Compound & Symmetry & Case & Functional & Volume [Å³/atom] & observed \\
\hline
β-TaNO & P21/c & +2% biaxial strain in the (001) plane & GGA-PBEsol & 10.8 & unstrained TaNO (P21/c): volume 10.66 Å³/atom (diffraction) \\
hafnium zirconium molybdenum nitride (HfZrMoN$_{3}$) & P$\bar{6}$m2, no. 187 & - & PET-MAD-S 1.6 (machine-learned potential) & 11.1 & - \\